Within HSE06+D3(BJ), Br3 Sb1 [P$\bar{1}$, triclinic] is found to have an average volume per atom of 34.3 A^3/atom. In the lab, Br3 Sb1 (P212121) shows a volume of 34.39 Å³/atom (diffraction). Within PET-MAD-S 1.6 (machine-learned potential), Be1 Ge1 Na2 S3 Se1 [P1, triclinic] is found to have an average volume per atom of 21.5 A^3/atom. Within LDA, Ga3AlP2As2 [Cm] is found to have an average volume per atom of 21.0 A^3/atom. Ag1 F1 [P6$_3$/mmc, hexagonal] (under biaxial strain of -1.2% in the (0001) plane) was studied in MS-B86bl, where its average volume per atom equals 14.8 A^3/atom. Experimentally, unstrained Ag1 F1 (Fm-3m) has a volume of 14.89 Å³/atom (diffraction). Br2 Cl1 Rb3 [Immm, orthorhombic] was studied in HSE12, where its average volume per atom equals 40.3 A^3/atom. Within PET-OMAD-S (machine-learned potential), Al1 Ca1 Pt2 Sc1 [I$\bar{4}$m2, tetragonal] is found to have an average volume per atom of 20.0 A^3/atom. S7 Se3 Sn3 Ti2 [P3m1, trigonal] (-1.5% [11$\bar{2}$0] uniaxial strain) was studied in r2SCAN+D3(BJ), where its average volume per atom equals 22.3 A^3/atom. Within r2SCAN, Nb3PtN [Pmmm] is found to have an average volume per atom of 14.9 A^3/atom. Within PBEsol, O4 Si1 Zn2 [P$\bar{3}$m1, trigonal] is found to have an average volume per atom of 10.6 A^3/atom. Measurements on O4 Si1 Zn2 (R-3) find a volume of 12.52 Å³/atom (diffraction). LiRuIn2 [Fm-3m] was studied in vdW-DF, where its average volume per atom equals 18.4 A^3/atom. Measurements on it find a volume of 16.69 Å³/atom (diffraction). Ca2 Pd1 [I4/mcm, tetragonal] was studied in r2SCAN, where its average volume per atom equals 27.4 A^3/atom. O3 W1 [Pbcm, orthorhombic] (-0.75% [100] uniaxial strain) was studied in PET-OMat-S (machine-learned potential) (remark: doubtful), where its average volume per atom equals 14.2 A^3/atom. As measured, unstrained O3 W1 (P21/c) has a volume of 13.22 Å³/atom (diffraction). TiZr5C3 [R3] was studied in r2SCAN+SOC, where its average volume per atom equals 16.8 A^3/atom. Within PBEsol, Ba1 Cu1 Mg2 [R3m, rhombohedral] is found to have an average volume per atom of 28.0 A^3/atom. Within r2SCAN, MgCu2SiSe4 [Pmn21] is found to have an average volume per atom of 22.0 A^3/atom. As measured, it has a volume of 21.98 Å³/atom (293 K, diffraction). C1 Se2 Ta2 [C2/m, monoclinic] was studied in HSE06+D3(BJ), where its average volume per atom equals 16.2 A^3/atom. Al1 Ga5 N2 Sb4 [P3m1, trigonal] was studied in r2SCAN, where its average volume per atom equals 22.9 A^3/atom. Within LDA, MoVS2Se2 [P3m1] (at 3 GPa) is found to have an average volume per atom of 16.9 A^3/atom. Within HSE06+D3(BJ), Br6 Mo1 [P$\bar{3}$1m, trigonal] (at 1.5 GPa) is found to have an average volume per atom of 25.8 A^3/atom. Be2HgZnSe4 [Cm] was studied in r2SCAN, where its average volume per atom equals 21.4 A^3/atom. I1 O3 Tl1 [R3m, rhombohedral] was studied in rSCAN, where its average volume per atom equals 18.2 A^3/atom. Within r2SCAN, MgLa3Y2 [P4/mmm] (remark: doubtful: it relaxed to a cell whose proportions differ from the given one's by over 8%) is found to have an average volume per atom of 34.4 A^3/atom. Ca2 O1 Se1 [I$\bar{4}$2d, tetragonal] was studied in r2SCAN, where its average volume per atom equals 21.8 A^3/atom. Cr1 Ru2 Si1 [R$\bar{3}$m, rhombohedral] was studied in r2SCAN, where its average volume per atom equals 12.7 A^3/atom.